DFT results

PdFe (space group R-3m, rhombohedral) | r²SCAN+rVV10 | density of electronic states g(E) within roughly 0.2 eV on either side of the Fermi level: 0.849 states/eV per atom | ⟨vF⟩: 3.954 10⁵ m/s | spin polarisation in the vicinity of the Fermi level: -68.65 % | maximum local spin moment: 3.157 Bohr magnetons; vs experimental value: PdFe (CuAu type, P4/mmm): ordered moment = 2.9 μB (for Fe, ordered state)
rutile TiO2 | DFT (PBE) | c33: 473.8 GPa | c44: 115.3 GPa | VRH Poisson's ratio: 0.277 | longitudinal wave velocity of the polycrystalline aggregate: 9.243 km/s | polycrystalline transverse sound velocity: 5.132 km/s | Debye temperature from elastic wave velocities: 773.2 K; vs experimental value: C33 = 483.95 GPa (rutile, single crystal, 298 K), C44 = 120 GPa (rutile, single crystal), Poisson's ratio = 0.28 (296 K, purity 99.6%, sample density 4.01 g/cm3), longitudinal speed of sound = 9.262 km/s (rutile, single crystal, 298 K, Hill average from single-crystal constants, ultrasonic pulse), transverse speed of sound = 5.138 km/s (rutile, single crystal, 298 K, Hill average from single-crystal constants, ultrasonic pulse), Debye temperature = 760 K (rutile)
zinc-blende SiGe | r2SCAN meta-GGA | GH: 63.36 GPa | VRH-averaged elastic modulus E: 153.0 GPa | c11: 150.7 GPa | c12: 55.26 GPa | c44: 76.59 GPa
RuNiGe4 (space group R-3m) | PET-OMat-S (machine-learned potential) | heat of formation: -0.12 eV atom⁻¹
Sr4ZrTi3O12 (space group Pmmm, orthorhombic), at 4 GPa | DFT (PBEsol) | a-axis length: 3.948 angstrom | unit-cell parameter b: 5.545 angstrom | unit-cell edge length c: 11.10 angstrom | crystal density: 5.314 g cm⁻³ | mean nearest-neighbor separation: 2.089 angstrom | d_min(Ti–first shell): 1.912 angstrom
Sb2Te3 (space group R-3m, rhombohedral) | DFT-LDA | c44: 37.21 GPa | VRH Poisson's ratio: 0.243
Al2PAs (space group R3m) | DFT-LDA | me*: 0.33 m_0
MgCd3Zn4O8 (space group Cm, monoclinic) | MACE-MPA-0 (machine-learned potential) | heat of formation: -1.54 eV atom⁻¹
MoWSe4 (space group P-3m1, trigonal) | DFT (PBEsol) | computed lowest direct band-gap energy E_dir: 1.274 eV; vs experimental value: MoWSe4 (alloy, P63/mmc): smallest direct gap = 1.56 eV (optical absorption at room temperature)
NaAlTe2 (space group I4/mcm, tetragonal), -1.5% biaxial strain in the (001) plane | PET-OMAD-S (machine-learned potential) | average volume per atom: 27.3 Å3/atom
Fe2IrNi (space group P2/m) | SevenNet-l3i5 (machine-learned potential) (remark: not the ground state) | heat of formation: 0.03 eV atom⁻¹
CuPt-ordered InAlP2 (space group R3m, rhombohedral) | DFT (PBE) | computed lowest direct band-gap energy E_dir: 1.425 eV; vs experimental value: Al0.5In0.5P (alloy, F-43m): smallest direct gap = 2.61 eV (film, 6e+17 carriers per cm³, p-type cladding layer in laser structure, photoreflectance)
HfVN2 (space group P-6m2, hexagonal) | DFT (PBEsol) (remark: doubtful) | ⟨vF⟩: 3.459 10⁵ m/s
Ge2Ga2Te5 (space group R3m), +1.5% biaxial strain in the (0001) plane, other dimensions held | rev-vdW-DF2 (remark: doubtful: the result may have an error that comes from the set-up or the analysis) | first-shell Ge bond distance (max.): 3.141 angstrom
CsRbAu2 (space group P4/mmm, tetragonal) | DFT (PBE) (remark: doubtful) | me*: 0.27 m_0
zinc-blende ZnS, -1% biaxial strain in the (001) plane | DFT (PBEsol) | energy relative to the unstrained structure: 1.342 meV per atom | mean in-plane normal stress in the tension-positive convention: -0.964 GPa
TaBSi2 (space group P3m1) | DFT (PBEsol) (remark: without LO-TO splitting) | highest-frequency Γ mode without LO–TO splitting: 501 1/cm
SrPbTi2O6 (space group Pmm2), -1.5% biaxial strain in the (010) plane | DFT (PBE) | computed band gap Eg: 1.88 eV; vs experimental value: Pb0.5Sr0.5TiO3 (alloy): optical gap = 3.55 eV (film)
In3GaP4 (space group P-43m) | PET-OMAD-S (machine-learned potential) | heat of formation: -0.24 eV atom⁻¹
WMoO6 (space group P21), +1.6% biaxial strain in the (001) plane | DFT (PBEsol) | a-axis length: 3.965 angstrom | unit-cell parameter b: 7.562 angstrom | unit-cell edge length c: 7.353 angstrom | crystal density: 5.660 g cm⁻³ | mean nearest-neighbor separation: 1.783 angstrom | d_min(O–first shell): 1.725 angstrom
Sr2SeSO2 (space group R3m, rhombohedral) | AM05 | me*: 0.62 m_0
geikielite (MgTiO3) | r2SCAN meta-GGA (remark: doubtful) | me*: 3.67 m_0
gamma-InSe (space group R3m), +1% biaxial strain in the (0001) plane | PBE+D3(BJ) | average volume per atom: 29.7 Å3/atom
PbFCl-type CaFBr (space group P4/nmm, tetragonal) | DFT (PBEsol) | crystal density: 3.885 g cm⁻³ | mean nearest-neighbor separation: 2.565 angstrom | a-axis length: 3.839 angstrom | unit-cell edge length c: 8.062 angstrom | average of the 13 shortest interatomic distances from the Br site: 3.423 angstrom; vs experimental value: a = 3.883, c = 8.051 Å (PbFCl type)